First-principles data

TiGeO4 (Pmn2_1) | PET-OMat-S (machine-learned potential) | directionally averaged lattice thermal conductivity κL at 300 K 6.437 W m-1 K-1 | isotopically pure lattice thermal conductivity κ_pure at 300 K, averaged over x, y and z 6.484 W m-1 K-1
ordered MgSe0.75S0.25 (P6_3mc) | r2SCAN | directionally averaged lattice thermal conductivity κL at 300 K 13.56 W m-1 K-1 | 300 K lattice thermal conductivity (LTC) transverse to the c axis 12.73 W m-1 K-1 | lattice thermal conductivity in the c direction at 300 K 15.21 W m-1 K-1 | isotopically pure lattice thermal conductivity κ_pure at 300 K, averaged over x, y and z 14.31 W m-1 K-1
ordered AlP0.5As0.5 (Pmc2_1), +1% uniaxial deformation along [100] | PET-OMat-S (machine-learned potential) | directionally averaged lattice thermal conductivity κL at 300 K 38.90 W m-1 K-1 | isotopically pure lattice thermal conductivity κ_pure at 300 K, averaged over x, y and z 38.90 W m-1 K-1
NiAs-type BaO (P63/mmc) | PET-OMAD-S (machine-learned potential) | directionally averaged lattice thermal conductivity κL at 300 K 3.883 W m-1 K-1 | 300 K lattice thermal conductivity (LTC) transverse to the c axis 3.439 W m-1 K-1 | lattice thermal conductivity in the c direction at 300 K 4.769 W m-1 K-1 | isotopically pure lattice thermal conductivity κ_pure at 300 K, averaged over x, y and z 3.890 W m-1 K-1 [measured: BaO (Fm-3m): thermal conductivity = 3 W/(m K) (300 K, experimental value quoted from Landolt-Börnstein), thermal conductivity = 3 W/(m K) (ceramic, 298 K)]
ordered Mg0.5Zn0.5O (P6_3mc) | r2SCAN | directionally averaged lattice thermal conductivity κL at 300 K 40.72 W m-1 K-1 | 300 K lattice thermal conductivity (LTC) transverse to the c axis 47.05 W m-1 K-1 | lattice thermal conductivity in the c direction at 300 K 28.05 W m-1 K-1 | isotopically pure lattice thermal conductivity κ_pure at 300 K, averaged over x, y and z 44.26 W m-1 K-1
SrMg2Sb2 (P-3m1) | r2SCAN | directionally averaged lattice thermal conductivity κL at 300 K 7.778 W m-1 K-1 | 300 K lattice thermal conductivity (LTC) transverse to the c axis 7.980 W m-1 K-1 | lattice thermal conductivity in the c direction at 300 K 7.375 W m-1 K-1 | isotopically pure lattice thermal conductivity κ_pure at 300 K, averaged over x, y and z 7.922 W m-1 K-1
AlNbO4 (I-4m2) | PBEsol (remark: doubtful: two programs disagree under PBEsol) | directionally averaged lattice thermal conductivity κL at 300 K 14.81 W m-1 K-1 | 300 K lattice thermal conductivity (LTC) transverse to the c axis 17.51 W m-1 K-1 | lattice thermal conductivity in the c direction at 300 K 9.408 W m-1 K-1 | isotopically pure lattice thermal conductivity κ_pure at 300 K, averaged over x, y and z 14.82 W m-1 K-1 [measured: AlNbO4 (C2/m): thermal conductivity = 2 W/(m K) (polycrystal, 90.6% dense, 298 K, laser flash with DSC heat capacity)]
half-Heusler YNiSb | PBEsol | directionally averaged lattice thermal conductivity κL at 300 K 9.446 W m-1 K-1 | isotopically pure lattice thermal conductivity κ_pure at 300 K, averaged over x, y and z 9.699 W m-1 K-1 [measured: thermal conductivity = 2.3 W/(m K) (300 K, lattice part)]
delafossite CuAlO2 (R-3m) | PET-MAD-S 1.6 (machine-learned potential) | directionally averaged lattice thermal conductivity κL at 300 K 62.45 W m-1 K-1 | 300 K lattice thermal conductivity (LTC) transverse to the c axis 51.01 W m-1 K-1 | lattice thermal conductivity in the c direction at 300 K 85.35 W m-1 K-1 | isotopically pure lattice thermal conductivity κ_pure at 300 K, averaged over x, y and z 63.57 W m-1 K-1 [measured: thermal conductivity = 3.5 W/(m K) (delafossite, 298 K, bulk material), thermal conductivity = 3.5 W/(m K) (delafossite, 298 K)]
BeS (P4_2/mnm), +1.5% (001) biaxial strain | PET-MAD-S 1.6 (machine-learned potential) | directionally averaged lattice thermal conductivity κL at 300 K 67.00 W m-1 K-1 | 300 K lattice thermal conductivity (LTC) transverse to the c axis 53.36 W m-1 K-1 | lattice thermal conductivity in the c direction at 300 K 94.29 W m-1 K-1 | isotopically pure lattice thermal conductivity κ_pure at 300 K, averaged over x, y and z 70.05 W m-1 K-1
SrS (P63/mmc) | PET-OMAD-S+D3(BJ) (machine-learned potential) | directionally averaged lattice thermal conductivity κL at 300 K 9.008 W m-1 K-1 | 300 K lattice thermal conductivity (LTC) transverse to the c axis 9.451 W m-1 K-1 | lattice thermal conductivity in the c direction at 300 K 8.120 W m-1 K-1 | isotopically pure lattice thermal conductivity κ_pure at 300 K, averaged over x, y and z 9.063 W m-1 K-1
MgTe (P42/mnm), at 4 GPa | PBEsol | directionally averaged lattice thermal conductivity κL at 300 K 11.18 W m-1 K-1 | 300 K lattice thermal conductivity (LTC) transverse to the c axis 11.14 W m-1 K-1 | lattice thermal conductivity in the c direction at 300 K 11.24 W m-1 K-1 | isotopically pure lattice thermal conductivity κ_pure at 300 K, averaged over x, y and z 11.62 W m-1 K-1
GaAl3P2As2 (Pmm2) | PET-MAD-S 1.6 (machine-learned potential) | directionally averaged lattice thermal conductivity κL at 300 K 37.51 W m-1 K-1 | isotopically pure lattice thermal conductivity κ_pure at 300 K, averaged over x, y and z 37.91 W m-1 K-1
Mg3ZnO4 (P-6m2), at 3 GPa | PET-MAD-S 1.6 (machine-learned potential) | directionally averaged lattice thermal conductivity κL at 300 K 35.92 W m-1 K-1 | 300 K lattice thermal conductivity (LTC) transverse to the c axis 30.47 W m-1 K-1 | lattice thermal conductivity in the c direction at 300 K 46.83 W m-1 K-1 | isotopically pure lattice thermal conductivity κ_pure at 300 K, averaged over x, y and z 37.84 W m-1 K-1
ordered Mg0.5Cd0.5Te (P-4m2), +3% (001) biaxial strain | PET-MAD-S 1.6 (machine-learned potential) | directionally averaged lattice thermal conductivity κL at 300 K 6.870 W m-1 K-1 | 300 K lattice thermal conductivity (LTC) transverse to the c axis 7.268 W m-1 K-1 | lattice thermal conductivity in the c direction at 300 K 6.075 W m-1 K-1 | isotopically pure lattice thermal conductivity κ_pure at 300 K, averaged over x, y and z 7.074 W m-1 K-1
Mg3BeO4 (P6_3mc) | PBEsol | directionally averaged lattice thermal conductivity κL at 300 K 28.16 W m-1 K-1 | 300 K lattice thermal conductivity (LTC) transverse to the c axis 25.24 W m-1 K-1 | lattice thermal conductivity in the c direction at 300 K 33.98 W m-1 K-1 | isotopically pure lattice thermal conductivity κ_pure at 300 K, averaged over x, y and z 29.06 W m-1 K-1
In3AlSb4 (P-4m2) | PET-OMat-S (machine-learned potential) | directionally averaged lattice thermal conductivity κL at 300 K 8.795 W m-1 K-1 | 300 K lattice thermal conductivity (LTC) transverse to the c axis 9.390 W m-1 K-1 | lattice thermal conductivity in the c direction at 300 K 7.605 W m-1 K-1 | isotopically pure lattice thermal conductivity κ_pure at 300 K, averaged over x, y and z 8.838 W m-1 K-1
InGa2As3 (Imm2) | PET-OMat-S (machine-learned potential) | directionally averaged lattice thermal conductivity κL at 300 K 14.91 W m-1 K-1 | isotopically pure lattice thermal conductivity κ_pure at 300 K, averaged over x, y and z 15.00 W m-1 K-1
AlSb (P4_2/mnm), -1.5% uniaxial deformation along [110] | PET-MAD-S 1.6+D3(BJ) (machine-learned potential) | directionally averaged lattice thermal conductivity κL at 300 K 15.19 W m-1 K-1 | 300 K lattice thermal conductivity (LTC) transverse to the c axis 12.94 W m-1 K-1 | lattice thermal conductivity in the c direction at 300 K 19.69 W m-1 K-1 | isotopically pure lattice thermal conductivity κ_pure at 300 K, averaged over x, y and z 15.41 W m-1 K-1 [measured: AlSb (F-43m): thermal conductivity = 60 W/(m K) (298 K, undoped); unstrained AlSb (zincblende, F-43m): thermal conductivity = 57 W/(m K) (298 K), thermal conductivity = 0.56 W/(cm K) (polycrystal, 300 K, large grain)]
HfO2 (P4_2/nmc) | PET-OMat-S+D3(BJ) (machine-learned potential) | directionally averaged lattice thermal conductivity κL at 300 K 4.275 W m-1 K-1 | 300 K lattice thermal conductivity (LTC) transverse to the c axis 4.463 W m-1 K-1 | lattice thermal conductivity in the c direction at 300 K 3.897 W m-1 K-1 | isotopically pure lattice thermal conductivity κ_pure at 300 K, averaged over x, y and z 4.279 W m-1 K-1 [measured: HfO2 (phase not stated): thermal conductivity = 1.14 W/(m K) (298 to 698 K), thermal conductivity = 1.73 W/(m K) (ceramic, density 9.0 g/cm3)]
Al2O3 (R-3) | PET-OMAD-S+D3(BJ) (machine-learned potential) | directionally averaged lattice thermal conductivity κL at 300 K 25.77 W m-1 K-1 | 300 K lattice thermal conductivity (LTC) transverse to the c axis 28.66 W m-1 K-1 | lattice thermal conductivity in the c direction at 300 K 20.00 W m-1 K-1 | isotopically pure lattice thermal conductivity κ_pure at 300 K, averaged over x, y and z 25.80 W m-1 K-1 [measured: Al2O3 (corundum, R-3c): thermal conductivity = 0.3 W/(cm K) (in the basal plane, 298 K), thermal conductivity = 0.33 W/(cm K), or 33 W/(m K) (along c, 298 K); Al2O3 (phase not stated): thermal conductivity = 0.35 W/(cm K) (ceramic, 99.7 HF grade)]
Ga3AsSb2 (P6_3mc) | PET-OMat-S (machine-learned potential) | directionally averaged lattice thermal conductivity κL at 300 K 12.85 W m-1 K-1 | 300 K lattice thermal conductivity (LTC) transverse to the c axis 14.15 W m-1 K-1 | lattice thermal conductivity in the c direction at 300 K 10.26 W m-1 K-1 | isotopically pure lattice thermal conductivity κ_pure at 300 K, averaged over x, y and z 13.05 W m-1 K-1
BaAu2SnSe4 (I222) | PBEsol (remark: doubtful) | directionally averaged lattice thermal conductivity κL at 300 K 0.549 W m-1 K-1 | isotopically pure lattice thermal conductivity κ_pure at 300 K, averaged over x, y and z 0.550 W m-1 K-1
YTaO4 (I4_1/amd) | PET-OMAD-S (machine-learned potential) | directionally averaged lattice thermal conductivity κL at 300 K 2.406 W m-1 K-1 | 300 K lattice thermal conductivity (LTC) transverse to the c axis 2.216 W m-1 K-1 | lattice thermal conductivity in the c direction at 300 K 2.784 W m-1 K-1 | isotopically pure lattice thermal conductivity κ_pure at 300 K, averaged over x, y and z 2.407 W m-1 K-1
ordered AlP0.5Sb0.5 (R3m), under 3 GPa | PET-MAD-S 1.6 (machine-learned potential) | directionally averaged lattice thermal conductivity κL at 300 K 20.86 W m-1 K-1 | 300 K lattice thermal conductivity (LTC) transverse to the c axis 25.85 W m-1 K-1 | isotopically pure lattice thermal conductivity κ_pure at 300 K, averaged over x, y and z 21.02 W m-1 K-1
chalcostibite CuSbS2 | PET-OMat-S (machine-learned potential) | directionally averaged lattice thermal conductivity κL at 300 K 2.495 W m-1 K-1 | isotopically pure lattice thermal conductivity κ_pure at 300 K, averaged over x, y and z 2.501 W m-1 K-1 [measured: thermal conductivity = 1.5 W/(m K) (300 K)]
ordered MgSe0.5Te0.5 (I-42d) | PET-MAD-S 1.6 (machine-learned potential) | directionally averaged lattice thermal conductivity κL at 300 K 11.21 W m-1 K-1 | 300 K lattice thermal conductivity (LTC) transverse to the c axis 11.49 W m-1 K-1 | lattice thermal conductivity in the c direction at 300 K 10.65 W m-1 K-1 | isotopically pure lattice thermal conductivity κ_pure at 300 K, averaged over x, y and z 11.80 W m-1 K-1
ordered In0.25Al0.75Sb (P-43m), under 3 GPa | PET-OMat-S (machine-learned potential) | directionally averaged lattice thermal conductivity κL at 300 K 13.20 W m-1 K-1 | isotopically pure lattice thermal conductivity κ_pure at 300 K, averaged over x, y and z 13.29 W m-1 K-1
defect chalcopyrite CdIn2Te4 (I-4) | PET-MAD-S 1.6 (machine-learned potential) | directionally averaged lattice thermal conductivity κL at 300 K 2.911 W m-1 K-1 | 300 K lattice thermal conductivity (LTC) transverse to the c axis 2.714 W m-1 K-1 | lattice thermal conductivity in the c direction at 300 K 3.305 W m-1 K-1 | isotopically pure lattice thermal conductivity κ_pure at 300 K, averaged over x, y and z 2.945 W m-1 K-1 [measured: thermal conductivity = 1.2 W/(m K) (300 K)]
LiZrRuBi (F-43m) | r2SCAN | directionally averaged lattice thermal conductivity κL at 300 K 8.933 W m-1 K-1 | isotopically pure lattice thermal conductivity κ_pure at 300 K, averaged over x, y and z 9.252 W m-1 K-1
ordered Sr0.5Ca0.5O (P4/nmm), 4:4 superlattice | PET-MAD-S 1.6 (machine-learned potential) | directionally averaged lattice thermal conductivity κL at 300 K 6.674 W m-1 K-1 | 300 K lattice thermal conductivity (LTC) transverse to the c axis 7.070 W m-1 K-1 | lattice thermal conductivity in the c direction at 300 K 5.882 W m-1 K-1 | isotopically pure lattice thermal conductivity κ_pure at 300 K, averaged over x, y and z 6.702 W m-1 K-1
Mg3HgZn4Se8 (P3m1) | PBEsol (remark: doubtful) | directionally averaged lattice thermal conductivity κL at 300 K 2.976 W m-1 K-1 | lattice thermal conductivity in the c direction at 300 K 1.076 W m-1 K-1 | isotopically pure lattice thermal conductivity κ_pure at 300 K, averaged over x, y and z 3.094 W m-1 K-1